Calculated properties

| formula | symmetry | case | lab value | functional | remark | cell volume per atom [Å3/atom] |
|---|---|---|---|---|---|---|
| Sn$_{3}$Si$_{6}$C | #44 | biaxially strained by +1% in the (001) plane | - | PET-OMat-S (machine-learned potential) | - | 22.4 |
| Mg2STe | I-42d | at 1 GPa | - | HSE06 | - | 27.0 |
| Cs$_{4}$Sr$_{4}$P$_{2}$BiAs | #107 | - | - | PET-OMat-S (machine-learned potential) | - | 43.4 |
| ordered Cd$_{0.2}$Hg$_{0.6}$Zn$_{0.2}$Te | #160 | - | - | PBEsol | - | 33.1 |
| WRuNi$_{2}$ | #65 | - | - | HSE06 | - | 12.3 |
| KBiIn$_{2}$I$_{5}$Cl | #1 | - | - | PBEsol | - | 42.9 |
| AlIr$_{2}$Sn$_{2}$ | #164 | - | - | MACE-MPA-0 (machine-learned potential) | - | 18.3 |
| ordered PtGeTe$_{0.5}$S$_{0.5}$ | #4 | 5 GPa | - | PBEsol | - | 18.1 |
| MoOBr2I2 | C2/m | -0.75% biaxial strain in the (001) plane | - | rVV10 | - | 27.9 |
| YCu$_{4}$Zn$_{2}$ | #139 | - | - | r²SCAN | - | 14.4 |
| SrCaNI | #164 | - | - | PBEsol | - | 24.0 |
| magnesium germanium diphosphide | #115 | -1% axial strain in the [100] direction | - | r²SCAN | - | 21.8 |
| LaPd$_{2}$Ag$_{3}$ | #191 | - | - | HSE06 | - | 20.1 |
| YPb$_{2}$BiO$_{6}$ | #12 | - | - | LDA | - | 14.7 |
| LaYV$_{2}$O$_{8}$ | #119 | 12 GPa | - | WC | - | 13.0 |
| Cd3SSeTe | Cm | - | - | SevenNet-0 (machine-learned potential) | - | 30.6 |
| InAl3Ga3P4Sb3 | Cm | +1.5% biaxial strain in the (001) plane | - | PBEsol | - | 24.7 |
| CaMn$_{2}$Bi$_{2}$ | #164 | - | - | r²SCAN | not the ground state | 29.0 |
| ordered ScCuGe$_{0.5}$Sn$_{0.5}$ | #156 | - | - | PET-OMAD-S (machine-learned potential) | - | 17.2 |
| IrAg$_{3}$ | #221 | - | - | WC | - | 16.0 |
| dinickel silicide | #129 | - | Ni2Si (P63/mmc): volume 10.22 Å³/atom (diffraction) | r²SCAN | - | 11.2 |
| La$_{2}$NiP$_{2}$ | #139 | biaxially strained by +3% in the (100) plane | - | LDA | - | 24.3 |
| ordered In$_{0.25}$Ga$_{0.75}$Te$_{0.75}$S$_{0.25}$ | #156 | biaxially strained by -2% in the (0001) plane | - | rVV10 | - | 29.8 |
| Pd$_{7}$Li | #225 | - | - | LDA | - | 13.9 |